First-principles data

| compound | symmetry | case | functional | remark | mean atomic volume [Å3/atom] | lab value |
|---|---|---|---|---|---|---|
| TaTi$_7$N$_4$ | P3m1 | - | MACE-MPA-0 (machine-learned potential) | - | 12.5 | - |
| Heusler FeNi$_2$Ga | - | parallel spins | r²SCAN | - | 11.7 | - |
| Bi$_2$SO$_5$ | Cm | P = 5 GPa | HSE06 | - | 13.4 | - |
| Sr$_2$NiSO$_6$ | I4/m | - | SevenNet-0+D3(BJ) (machine-learned potential) | doubtful | 10.9 | - |
| Lu$_3$Ru$_2$Pt | P4/mmm | - | r²SCAN | - | 18.7 | - |
| CdGa4Sb4Se | R3m | +1.6% biaxial strain in the (0001) plane | HSE06 | - | 29.6 | - |
| wurtzite-stannite Cu$_2$ZnSiSe$_4$ | - | (010) in-plane biaxial strain of -1% | r²SCAN | - | 20.9 | - |
| Ba$_4$BiO$_6$ | R$\bar{3}$c | (10$\bar{1}$0) in-plane biaxial strain of -1.2% | PBEsol | - | 18.3 | - |
| Ba$_2$IrO$_6$ | Fm$\bar{3}$m | (110) in-plane biaxial strain of +1.5% | r²SCAN | - | 15.4 | - |
| Ta$_2$NbRu$_3$ | P4/mmm | P = 20 GPa | r²SCAN | - | 14.8 | - |
| Pd12AuSn3 | P4/mmm | - | SOGGA | - | 15.4 | - |
| Sc4In3Te | Cmmm | - | PBEsol | - | 24.1 | - |
| ScPt$_2$Al | Fm$\bar{3}$m | - | r²SCAN | - | 16.0 | - |
| LiAgAl$_2$Se$_4$ | I$\bar{4}$ | - | PBEsol | - | 23.4 | - |
| Hf$_2$V$_2$SiGe | Cmmm | - | MACE-MPA-0 (machine-learned potential) | - | 16.3 | - |
| YPo | Fm$\bar{3}$m | - | r2SCAN+SOC | - | 31.8 | volume 30.53 Å³/atom (diffraction) |
| SrMnAl6 | P4/mmm | - | r²SCAN | - | 20.1 | - |
| LaSiO | R$\bar{3}$m | - | MACE-MPA-0 (machine-learned potential) | - | 19.9 | - |
| RuOCl$_2$ | Immm | P = 2 GPa | HSE06+D3(BJ) | - | 17.0 | - |
| CoAl$_6$Ge$_2$ | P$\bar{6}$ | uniaxially strained by -4.5% along [11$\bar{2}$0] | r²SCAN | - | 16.2 | - |
| Ta3Nb4Fe | P4/mmm | spins alternating (100) planes | PBEsol | doubtful: differences from other cells or methods may come from unequal k-meshes, smearings or other settings | 16.6 | - |
| CuAuAgIn | I$\bar{4}$m2 | P = 6 GPa | SCAN | - | 15.9 | - |
| Pt$_2$Co$_5$Ni$_3$ | P3m1 | P = 20 GPa | PBEsol | - | 10.8 | - |
| K4TlInCl6 | C2/m | +1.5% biaxial strain in the (010) plane | PBEsol | - | 31.3 | - |